DFT results

GaAgO2 in P63/mmc, on the lattice of ScAgO2 by HSE03 -> computed energy band gap 1.29 eV [experiment: unstrained GaAgO2 (α, R-3m): band gap 2.4 eV]
tungsten(IV) sulfide, sheet, +2% biaxial strain in its plane by HSE06@PBE -> computed energy band gap 1.87 eV
Al2B2N3As in Pmm2 by HSE06@PBE -> computed energy band gap 1.72 eV
Ga2AlP3 in P3m1 by PBE0@PBE -> computed energy band gap 2.87 eV
MoW$_2$S$_9$ in No. 65, at 4 GPa by GGA-PBE -> computed energy band gap 0.00 eV
PbHgSSe in No. 156, on the lattice of CdHgSSe by GGA-PBEsol (remark: doubtful: the gap is so narrow that the bands may be crossed or inverted) -> computed energy band gap 0.10 eV
CuFeRh$_2$F$_{12}$ in No. 2 by GGA-PBEsol -> computed energy band gap 0.00 eV
OsRuB$_4$ in No. 25, +2% biaxial strain in the (001) plane, other dimensions held by GGA-PBE -> computed energy band gap 0.00 eV
PtPb$_2$ in No. 157 by WC -> computed energy band gap 0.00 eV
tungsten(IV) telluride in No. 62 by rVV10 -> computed energy band gap 0.00 eV [experiment: WTe2 (1T', 6-layer polytype): band gap 0.06 eV (quantum spin Hall monolayer on bilayer graphene/6H-SiC, ARPES)]
Sn3S2Se4, sheet, +0.8% biaxial strain in its plane by GGA-PBE -> computed energy band gap 0.91 eV
Mo4S6SeTe in Pm, at 2 GPa by HSE06@PBE -> computed energy band gap 0.87 eV
rocksalt gallium mononitride by GW (G0W0@PBE) -> computed energy band gap 1.37 eV [experiment: GaN (hexagonal, P63mc): band gap 3.4 eV]
In$_6$Se$_7$ in No. 11 by HSE (remark: doubtful: the step to a band edge, which was taken from another method's bands, may not hold here) -> computed energy band gap 0.55 eV [experiment: band gap 0.34 eV (monoclinic, In6Te7 type, indirect)]
Mg3Zn5O8 in Pm, +1% uniaxial strain along [001] by r²SCAN -> computed energy band gap 2.07 eV
zincblende SiGe, -2.25% biaxial strain in the (001) plane by GW (G0W0@PBE) -> computed energy band gap 0.77 eV [experiment: Si0.5Ge0.5 (alloy, amorphous): optical gap 1.43 eV (film, hydrogenated a-Si,Ge:H, about 50 at.% Ge, magnetron sputtered, Tauc plot)]
B1 yttrium(III) nitride by GGA-PBE -> computed energy band gap 0.16 eV [experiment: band gap 1.5 eV]
AgCu$_5$Sn$_2$ in No. 25, +1.6% biaxial strain in the (001) plane by GGA-PBEsol -> computed energy band gap 0.00 eV
CuAu-ordered GaAlAs$_2$ in No. 115, -3% uniaxial strain along [100] by PBE+D3(BJ) -> computed energy band gap 0.85 eV
antimony sulfide bromide in No. 62, +2.4% biaxial strain in the (100) plane by PBE0@PBE -> computed energy band gap 2.88 eV [experiment: unstrained SbSBr (Pnma): band gap 2.22 eV]
fcc elemental antimony in No. 225 by vdW-DF-C09 -> computed energy band gap 0.00 eV [experiment: Sb (amorphous): band gap 0.1 eV]
KBiO$_2$ in No. 166, on the lattice of RbBiO2 by revPBE+D3(BJ) -> computed energy band gap 1.03 eV
TiV$_4$Si$_3$ in No. 140, -3% biaxial strain in the (001) plane by r²SCAN -> computed energy band gap 0.00 eV
CaLa2Se4 in I-42d, on the lattice of CaLa2S4 by GGA-PBEsol -> computed energy band gap 1.27 eV
MgZn$_2$O$_3$ in No. 156 by HSE06@PBE -> computed energy band gap 2.99 eV [experiment: MgZn2O3 (alloy, P63mc): band gap 3.99 eV (film, optical transmission)]
NbW$_2$S$_5$Se, sheet by r²SCAN -> computed energy band gap 0.00 eV
zinc tungsten oxide in No. 216, on the lattice of ZnTeO4 by PBE0@PBE -> computed energy band gap 7.43 eV
In3AlO6 in R3, +1.5% biaxial strain in the (11-20) plane, other dimensions held by r²SCAN -> computed energy band gap 2.20 eV
rhombohedral Ga₂AsBr in R3m, ε_biax = +1% in the (0001) plane, all other strains zero by PBE0@PBE (remark: doubtful: the step to a band edge, which was taken from another method's bands, may not hold here) -> computed energy band gap 2.22 eV
Mg$_3$Zn$_2$O$_5$ in No. 139 by GGA-PBEsol -> computed energy band gap 2.02 eV
lithium metagallate in No. 123 by PW91 -> computed energy band gap 1.55 eV [experiment: LiGaO2 (Pna21): band gap 5.2 eV]
tetrairon mononitride in No. 221, +0.5% uniaxial strain along [001] by GGA-PBE -> computed energy band gap 0.00 eV